First-principles data

With MACE-MPA-0 (machine-learned potential), we obtain for TiTaSi<sub>2</sub> (space group P4/mmm) (remark: without LO-TO splitting) a highest zone-center phonon of 327 cm-1.
Calculations on NaCl-type calcium selenide (at 4 GPa) with PBE+D3(BJ) (remark: without LO-TO splitting) yield a highest zone-center phonon of 212 cm-1. Experiment gives CaSe (Fm-3m) at ambient pressure a highest zone-centre phonon of 168 cm⁻¹ (single crystal, infrared reflection).
With PET-OMat-S (machine-learned potential), we obtain for HfGeO<sub>4</sub> (hafnium germanate) (space group Cmmm) (remark: without LO-TO splitting) a highest zone-center phonon of 772 cm-1.
Calculations on RhCuAl<sub>4</sub> (space group I422) with SevenNet-l3i5 (machine-learned potential) (remark: without LO-TO splitting) yield a highest zone-center phonon of 351 cm-1.
Calculations on WGeV (space group I4mm) with SevenNet-l3i5 (machine-learned potential) (remark: without LO-TO splitting) yield a highest zone-center phonon of 222 cm-1.
With EAM (force field), we obtain for hexagonal close-packed silver (remark: without LO-TO splitting) a highest zone-center phonon of 172 cm-1.
Calculations on Mo3ZrN4 (space group P-6m2) with r²SCAN (remark: without LO-TO splitting) yield a highest zone-center phonon of 673 cm-1.
With PET-OMat-S (machine-learned potential), we obtain for InVNAs (space group R3m) (remark: without LO-TO splitting) a highest zone-center phonon of 550 cm-1.
With GGA-PBEsol, we obtain for AgAl (space group P-6m2) (remark: without LO-TO splitting) a highest zone-center phonon of 266 cm-1.
Calculations on NbGa<sub>3</sub> (space group I4/mmm) with GGA-PBEsol (remark: without LO-TO splitting) yield a highest zone-center phonon of 251 cm-1.
Calculations on AgCuIn<sub>2</sub> (space group P3m1) with GGA-PBEsol (remark: without LO-TO splitting) yield a highest zone-center phonon of 196 cm-1.
Calculations on Heusler YPd<sub>2</sub>Sn with GGA-PBEsol (remark: without LO-TO splitting) yield a highest zone-center phonon of 175 cm-1.
Calculations on CaHg2 (space group P6/mmm) with GGA-PBEsol (remark: without LO-TO splitting) yield a highest zone-center phonon of 128 cm-1.
Calculations on NiAs-type scandium monotelluride with GGA-PBEsol (remark: without LO-TO splitting) yield a highest zone-center phonon of 229 cm-1.
Calculations on WGeTi (space group I4mm) with r²SCAN (remark: without LO-TO splitting) yield a highest zone-center phonon of 292 cm-1.
With DFT-LDA, we obtain for rock-salt CsCl (space group Fm-3m) (remark: without LO-TO splitting) a highest zone-center phonon of 114 cm-1. In experiments on CsCl (Pm-3m), the highest zone-centre phonon is 101 cm⁻¹ (film, far-infrared transmission).